* Ru2Ir4CoCu [C222]: DFT-LDA magnetic moment per atom 0.00 μB/atom
* Cu4As6N12O [I-43m], at 9 GPa: DFT (PBEsol) magnetic moment per atom 0.04 μB/atom
* NiOBr [Pmmn]: DFT (r2SCAN) magnetic moment per atom 0.33 μB/atom
* RbMoBr6 [R-3m]: HSEsol magnetic moment per atom 0.12 μB/atom
* ordered VSe0.25Te1.75 [P3m1]: DFT-LDA magnetic moment per atom 0.26 μB/atom
* HoIr3Cu2 [P6/mmm], at the lattice parameters of HoCo3Cu2: DFT (r2SCAN) magnetic moment per atom 0.74 μB/atom
* Mn2CoFe3 [Cmmm]: DFT (PBEsol) magnetic moment per atom 0.14 μB/atom
* SrCu2BiF8 [P-1]: hybrid DFT (HSE06) magnetic moment per atom 0.08 μB/atom
* Co3Ge2S2 [R-3m], +6.75% shear strain between [0001] and [1-100]: hybrid DFT (HSE06) magnetic moment per atom 0.14 μB/atom
* Co4PtNi3 [C2/m], -1.5% biaxial strain in the (100) plane: DFT (PBEsol) magnetic moment per atom 1.15 μB/atom
* Ru7Co [P-6m2]: DFT (PBEsol) magnetic moment per atom 0.12 μB/atom
* Fe3Ge [Pm-3m], spins parallel: DFT (PBEsol) magnetic moment per atom 1.55 μB/atom [experiment: Fe3Ge (cubic L1_2 (ε1), Pm-3m): saturation moment per atom = 1.65 μB (0 K)]
* Fe4PtMn3 [C2/m], at the lattice parameters of Fe4PtPd3: DFT (PBEsol) (remark: doubtful: the run may have ended in a false, metastable or unconverged electronic or spin state) magnetic moment per atom 2.51 μB/atom
* B2 CoSi: rMS-RPBEl magnetic moment per atom 0.45 μB/atom
* GdNi4In [F-43m]: PBEsol+SOC magnetic moment per atom 1.15 μB/atom [experiment: saturation moment per atom = 1.15 μB (powder, 2 K, SQUID magnetometry)]
* Fe2Pt [P-3m1]: hybrid DFT (HSE06) magnetic moment per atom 2.33 μB/atom
* Ta2Ag9Ni [P4/mmm]: DFT (r2SCAN) (remark: doubtful) magnetic moment per atom 0.36 μB/atom
* CrFCl2 [Immm], +2% (001) biaxial strain: LDA+U magnetic moment per atom 0.75 μB/atom
* Np3Te4 [I-43d]: vdW-DF2 magnetic moment per atom 1.86 μB/atom
* L10 NiFe: HISS magnetic moment per atom 1.85 μB/atom [experiment: NiFe (alloy, Fm-3m): saturation moment per atom = 1.64 μB (magnetic induction)]
* Mg2Fe3Al [R-3m]: PBEsol+SOC magnetic moment per atom 0.95 μB/atom
* NiRh7Pd2 [C2], -0.8% (001) biaxial strain: hybrid DFT (HSE06) (remark: doubtful: the cells may be in different spin or electronic states, so their differences needn't come from the stated change) magnetic moment per atom 0.80 μB/atom
* NiAg [Pmma], in the ferromagnetic phase: optB88-vdW magnetic moment per atom 0.12 μB/atom
* NiAuCo3In [P-6m2]: PBEsol+SOC magnetic moment per atom 0.81 μB/atom